Crystal & Symmetry & System & Method & Remark & Result & experiment \\
\hline
orthorhombic ScHSSe & #36 & +1% biaxial strain parallel to (010) & HSE06+D3(BJ) & - & theoretical E$_g$^dir 2.558 eV; directional harmonic mean hole mass ⟨1/m$_h$*⟩⁻¹ 0.515 m_e; median of the energy distribution of optical transitions 6.096 eV & - \\
TlAsH4 & C2 & - & hybrid DFT (HSE06) & - & theoretical VBM–CBM gap 0.95 eV & - \\
tetragonal RuFe$_2$ZnC & #123 & +3.6% uniaxial strain parallel to [001] & DFT-PBEsol & - & average volume per atom 11.5 A^3/atom & - \\
monoclinic Ba$_3$MoO$_6$ & #12 & [100]–[010] shear strain: +4.5% & hybrid DFT (HSE06) & - & theoretical VBM–CBM gap 3.39 eV & - \\
trigonal Cd$_7$BeS$_6$Se$_2$ & #156 & -2% biaxial strain parallel to (11$\bar{2}$0) & DFT (r2SCAN) & - & CBM effective mass 0.17 m_e & - \\
tetragonal ScTiAg$_4$ & #123 & - & PET-OMat-S (machine-learned potential) & - & arithmetic mean of the Voigt and Reuss shear moduli 32.61 GPa; Young's modulus E in the Hill approximation 88.06 GPa; elastic constant C$_{11}$ 112.9 GPa; elastic constant C$_{12}$ 103.3 GPa; elastic constant C$_{13}$ 71.74 GPa; elastic constant C$_{33}$ 165.4 GPa & - \\
monoclinic SnPt$_2$MoTe$_8$ & #10 & - & vdW-DF3-opt2 & doubtful: it includes the strain energy of another functional's geometry & E$_{form}$ -0.14 eV per atom & - \\
rhombohedral Mg$_7$S$_5$Se$_2$ & #166 & -0.8% biaxial strain parallel to (0001) & hybrid DFT (HSE06) & - & strain perpendicular to the (0001) plane 0.429 % & - \\
orthorhombic CoFe$_2$Ni$_5$ & #65 & - & OFR2 & - & theoretical VBM–CBM gap 0.00 eV & - \\
Ni2AuAl & F-43m & - & MS2 & - & DOS within ~0.2 eV of E$_F$ 0.622 states/eV per atom; average band velocity magnitude at E$_F$ 5.181 10⁵ m/s & - \\
orthorhombic Sn$_2$Zn$_2$SeTe$_3$ & #65 & - & PET-OMAD-S (machine-learned potential) & - & E$_{form}$ -0.24 eV per atom & - \\
tetragonal MgHfPtZn & #131 & - & PET-OMAD-S (machine-learned potential) & - & average volume per atom 16.7 A^3/atom & - \\
SnGeBi$_4$Se$_8$ & - & two-dimensional crystal & HSEsol & - & theoretical E$_g$^dir 0.478 eV & - \\
orthorhombic Ni$_3$Co$_3$Ga$_2$ & #47 & +3.6% biaxial strain parallel to (001) & DFT-PBEsol & - & average volume per atom 11.3 A^3/atom & - \\
3C-carborundum & #216 & +1% biaxial strain parallel to (111) & AM05 & without LO-TO splitting & highest Γ-point phonon frequency 783 cm-1 & unstrained SiC (3C (zinc blende), F-43m): highest zone-centre phonon = 797.5 cm⁻¹ (292 K, FTIR reflectance) \\
monoclinic MgZnPb$_2$P$_4$O$_{16}$ & #12 & in the unit cell of MgZnSn$_2$P$_4$O$_{16}$ & mBJ & - & theoretical VBM–CBM gap 2.48 eV & - \\